| crystal | space group | functional | remark | average volume per atom [Å^3/atom] | measured |
|---|---|---|---|---|---|
| ScAuZnAl | F-43m, no. 216 | PET-MAD-S 1.6 (machine-learned potential) | - | 17.0 | - |
| B5PAs2Sb2 | Imm2 | PET-OMat-S (machine-learned potential) | - | 15.2 | - |
| SnPt2STe5 | Cm, no. 8 | r²SCAN+D3(BJ) | - | 26.1 | - |
| MgCdZn3Te5 | Cm, no. 8 | PET-OMAD-S (machine-learned potential) | - | 30.2 | - |
| Cr4AgZnTe8 | F-43m, no. 216 | PET-OMat-S (machine-learned potential) | - | 27.0 | - |
| K3NbO2S2 | Fmm2, no. 42 | r2SCAN | - | 26.9 | - |
| BeTe | F-43m, no. 216 | r²SCAN+rVV10 | - | 22.5 | - |
| VCr3Fe5 | Imm2, no. 44 | r2SCAN | doubtful | 11.9 | - |
| HfS2 | R-3m | rVV10 | - | 23.0 | - |
| rock salt LuSe | Fm-3m, no. 225 | HSE06 | - | 22.2 | volume = 21.67 Å³/atom (diffraction) |
| BeSiP2 | Pmn21, no. 31 | rSCAN | - | 16.7 | - |
| ZrTiCu | P4/nmm, no. 129 | r2SCAN | - | 17.1 | - |
| Y2Ni2O5 | P42/m, no. 84 | HSE06 | - | 11.3 | - |
| MgCd2SSe2 | P3m1, no. 156 | PET-OMat-S (machine-learned potential) | - | 21.8 | - |
| Zr5TiZn4 | P4/mmm, no. 123 | PBEsol | - | 18.2 | - |
| Mg2HgZn2Te5 | Imm2 | r2SCAN | - | 31.9 | - |